Calculated properties

formula	space group	theory	compression modulus [GPa]	experimental value
boron monoselenide	Fm3̄m	r²SCAN+rVV10	122	-
CuAg₃C₄N₄S₄	P1	PET-OMAD-S (machine-learned potential)	17	-
Pb₅S₄Se	I4/m	PBEsol	59	-
CaGa₂GeO₆	R3̄	r2SCAN	127	-
Y2Zr2S7	Fd-3m	SevenNet-0 (machine-learned potential)	78	-
Sn3CdS4	Pm-3m	PBEsol	65	-
CsKSn₂As₂	P3m1	PBEsol	27	-
β-cobalt metal	-	r2SCAN	214	bulk modulus 187 GPa (fcc)
BaSnO3	R-3m	rigid-ion Morse (force field)	98	BaSnO3 (cubic perovskite, Pm-3m): bulk modulus 176 GPa (powder, 300 K, high-pressure synchrotron x-ray diffraction)
PdZn₂	C2/m	MACE-MPA-0 (machine-learned potential)	102	-
C54 RuAl₂	-	r2SCAN	184	-
Ag₂HgSiSeTe₃	Cm	r2SCAN	35	-